Simulation summary

Mg4SSe3 in Amm2 / DD-r2SCANH / calculated smallest direct gap 4.528 eV
Ba3As2S8 in P-3m1 / mBJ / lowest photon energy hν with α ≥ 10 μm⁻¹ 3.706 eV / R at 589 nm 16.08 % / refractive index at 589 nm 2.339 / k (589 nm) 0.000 / refractive index at 193 nm 2.647 / k (193 nm) 1.696
GeBi2S2Te2 in Imm2 / DFT (r2SCAN) / mean atomic volume 30.6 A^3/atom
MgCdZn4Se6 in P3m1 / DFT (r2SCAN) / polycrystalline shear modulus in the Voigt-Reuss-Hill approximation 23.47 GPa / Hill-averaged Young's modulus 62.19 GPa / c11 90.92 GPa / c12 44.82 GPa / c13 36.80 GPa
Ge2H4O2SSe in Pc, at 4 GPa / optB88-vdW / calculated energy band gap 2.32 eV
Fr3KBr4 in Cmmm, -1.5% uniaxial strain along [010] / hybrid DFT (HSE06) / longest K bond length in the first coordination shell 3.532 angstrom / average transverse strain 0.201 %
WMo2S2Te4 in P3m1, +1% uniaxial strain along [11-20] / rev-vdW-DF2 / calculated energy band gap 0.00 eV
alpha-nickel molybdate, +0.8% biaxial strain in the (100) plane / DFT (PBEsol) / largest on-site spin moment 1.518 μB / strain energy 1.064 meV per atom / average in-plane normal stress (+ tensile, − compressive) 1.791 GPa [observed: unstrained NiMoO4 (C2/m): ordered moment = 1.62 μB (for Ni, 1.5 K, neutron powder diffraction)]